Computed values

r²SCAN predicts that NaFeSn2O6 (C2/c) (ε_biax = -0.8% in the (001) plane) (remark: not the ground state) has a maximum distance from Fe to its first-shell neighbors of 2.089 angstrom and an out-of-plane strain normal to (001) of 0.888 %. PET-MAD-S 1.6 (machine-learned potential) gives LiIrIn2 (Fm-3m) a G_Hill of 42.49 GPa, a VRH-averaged elastic modulus E of 112.7 GPa, a single-crystal elastic constant C11 of 129.9 GPa, a single-crystal elastic constant C12 of 96.89 GPa, a single-crystal elastic constant C44 of 78.38 GPa and a Poisson's ratio νH in the Hill approximation of 0.326. GGA-PBE predicts that GaScO3 (R-3c) has a lowest zone-center optical phonon frequency (negative if imaginary) of -75.27 1/cm. GFN1-xTB (tight binding) predicts that AlB5N6 (Amm2) (remark: doubtful: it relaxed to a cell whose proportions differ from the given one's by over 8%) has an atomic volume of 11 Å^3/atom. As measured, unstrained MgCo6Ge6 (P6/mmm) has a = 5.071, c = 7.745 Å (diffraction). GGA-PBE predicts that MgCo6Ge6 (P6/mmm) (+0.5% biaxial strain in the (10-10) plane) has a lattice constant c of 7.753 angstrom, a density ρ of 7.825 g/cc, an average nearest-neighbor distance ⟨dNN⟩ of 2.456 angstrom, a minimum first-shell distance around Co of 2.425 angstrom, a maximum distance from Co to its first-shell neighbors of 2.634 angstrom and an out-of-plane strain normal to (10-10) of -0.309 %. PBE+SOC predicts that δ-TaN (Fm-3m) (remark: doubtful) has a mean magnitude of the group velocity on the Fermi surface of 9.417 10⁵ m/s. HSE06 predicts that Al6P2As3Sb (Cm) (+0.8% [001] uniaxial strain) has a calculated smallest direct gap of 2.087 eV. LDA gives PtBrCl (Cc) ((010)-plane biaxial strain: +1.5%, cell clamped out of plane) a harmonic average of the effective mass of holes over crystal directions of 1.282 m₀. LDA predicts that MgCd4Se2Te3 (I-4m2) (uniaxially strained by +1.5% along [110], zero transverse strain) has a calculated electronic band gap of 0.6 eV. GGA-PBE gives HfSiC2 (R3m) (ε_biax = +0.75% in the (0001) plane) a cell parameter a of 3.335 angstrom, a lattice constant c of 16.73 angstrom, a density ρ of 7.132 g/cc, an average nearest-neighbor distance ⟨dNN⟩ of 1.980 angstrom, a minimum first-shell distance around Hf of 2.114 angstrom and a maximum distance from Hf to its first-shell neighbors of 2.221 angstrom. GGA-PBEsol predicts that Sr2TiGeO6 (I4/m) (on the lattice of Sr2TiPbO6) has a calculated smallest direct gap of 1.961 eV. MACE-MPA-0 (machine-learned potential) predicts that ZrWTi2C4 (R-3m) (ε_biax = +3% in the (0001) plane) has an atomic volume of 11 Å^3/atom. GGA-PBE gives CrTiCN (Cm) (+2.4% [010] uniaxial strain) an atomic volume of 9 Å^3/atom. SevenNet-l3i5 (machine-learned potential) gives AuCu5Sn6 (P-3m1) a lowest zone-center optical phonon frequency (negative if imaginary) of 36.44 1/cm. PBE+D3 predicts that In5P4As (I-4) has an electron band mass of 0.03 m₀. LAK gives ZrTi3Si2Ge2 (Pm) a near-Fermi-level density of states (DOS, window half-width ≈ 0.2 eV) of 0.383 states/eV per atom.